Simulation summary

r2SCAN meta-GGA gives hexagonal germanium monotelluride (space group P6₃/mmc) an average DOS within approximately ±0.2 eV of the Fermi level of 0.139 states/eV per atom and an energy relative to the rock-salt phase of 64.53 meV per atom.

DFT (PBE) gives HfZrC2 (space group P4/mmm) a product of resistivity and electron mean free path along the c direction of 28.65 10⁻¹⁶ Ω m².

In the lab, WP (Pnma) shows a volume of 14.39 Å³/atom (diffraction). DFT (PBE) gives WP (space group P63mc) an average volume per atom of 16.4 A^3/atom.

DFT (PBEsol) predicts that a sheet of WMo3O12 (remark: doubtful) has a VBM depth below vacuum of 8.07 eV.

PET-OMat-S (machine-learned potential) gives monoclinic PtNiGeSi (space group Pm) a frequency of the lowest Γ-point optical mode (negative values denote imaginary frequencies) of 70.73 1/cm.

DFT-LDA predicts that CaF2-type cobalt disilicide has an average DOS within approximately ±0.2 eV of the Fermi level of 0.333 states/eV per atom and an average Fermi velocity of 7.655 10⁵ m/s.

revPBE gives a nanosheet of indium(I) chloride an electron affinity χ of 2.28 eV.

PET-MAD-S 1.6 (machine-learned potential) predicts that trigonal BaAlSiH (space group P3m1) has a frequency of the lowest Γ-point optical mode (negative values denote imaginary frequencies) of 140.0 1/cm.

SevenNet-l3i5 (machine-learned potential) gives TiNbCo4 (space group F-43m) (+0.75% biaxial strain in the (001) plane) an elastic strain energy of 0.975 meV per atom and an average in-plane normal stress (+ tensile, − compressive) of 1.662 GPa.

rigid-ion Morse (force field) gives trigonal Sr₂CaO₃ (space group P3̄m1) (-2.4% biaxial strain parallel to (0001)) an elastic strain energy of 7.870 meV per atom and an average in-plane normal stress (+ tensile, − compressive) of -3.443 GPa.

PBE+D3 gives tetragonal tricadmium silicate (space group P4/nmm) an electron effective mass m* of 0.25 m0.

r2SCAN+rVV10 gives monoclinic ordered Hf₀.₇₅Zr₀.₂₅S₁.₅Se₀.₅ (space group Pm) (+4.5% biaxial strain parallel to (001)) a calculated band-gap energy of 1.00 eV.